Calculated properties

crystal; space group; system; experiment; theory; remark; result
InGaAl2Sb4; Cm; (010)-oriented surface, 11.0 Å film; -; LDA; -; ionization energy 4.87 eV
YMnAl; -; (100)-oriented film, about 10 Å thick (on the ordered crystal's own axes), with Ga for the outermost Al; -; PBEsol; -; "density of electronic states g(E) within roughly 0.2 eV on either side of the Fermi level 0.998 states/eV per atom; spin polarization ratio near the Fermi energy -22.83 %; maximum site-projected spin moment 2.785 μB"
Ga2BAl3N6; P31m; -; -; PBEsol; -; heat of formation -1.09 eV/atom
Y4ClF3; -; sheet; -; SevenNet-0 (machine-learned potential); -; heat of formation -2.27 eV/atom
CuO; P42/mmc; (101) surface, 10.3 Å film; CuO (C2/c): work function = 5.34 eV (photoelectric threshold of semiconductor, surface possibly not fully clean); PBE; -; work function 5.42 eV
CrNiTe2; P-3m1; (11-20)-oriented surface, 8.0 Å film; -; PBEsol; -; computed energy gap 0.00 eV
K2AgBi; Cmcm; -; -; r2SCAN; doubtful: it includes the strain energy of another functional's geometry; heat of formation -0.41 eV/atom
SnNb2S6; C2/m; sheet, 2 layers; -; LDA; -; density of electronic states g(E) within roughly 0.2 eV on either side of the Fermi level 0.257 states/eV per atom
Co2ZrSi2; I4/mmm; (100)-oriented surface, 5.6 Å film; -; PBE; -; density of electronic states g(E) within roughly 0.2 eV on either side of the Fermi level 1.095 states/eV per atom
MnS; Fm-3m; -; ordered moment = 4.54 μB (for Mn, at 4.2 K, by neutron diffraction); PBEsol; not the ground state; "density of electronic states g(E) within roughly 0.4 eV on either side of the Fermi level 0.626 states/eV per atom; spin polarization ratio near the Fermi energy -20.73 %; maximum site-projected spin moment 3.830 μB"
ordered Sn0.5Ge0.5O2; Cmmm; neutral Sn antisite on the Ge site, 24-atom cell, from the pure elements; -; PET-OMAD-S+D3(BJ) (machine-learned potential); -; defect formation energy 0.11 eV
LaY5Nb2O14; C2/m; -; -; PBEsol; -; heat of formation -3.47 eV/atom
TaW; C2/m; (100)-oriented surface, 11.2 Å film; -; PW91; -; density of electronic states g(E) within roughly 0.2 eV on either side of the Fermi level 0.940 states/eV per atom
SnPb3S4; Pm-3m; -; -; r2SCAN; -; volume per atom 26.2 Å3/atom
MoNi4; I4/m; (110) surface, 12.2 Å film; -; PBE; -; "mean nearest-neighbour distance 2.494 Å; z_max − z_min of the slab's atomic positions 11.11 Å; shortest interatomic distance 2.465 Å"
Au3CuSn4; C2/m; -; -; SevenNet-l3i5 (machine-learned potential); without LO-TO splitting; highest Γ-point phonon frequency 154 cm⁻¹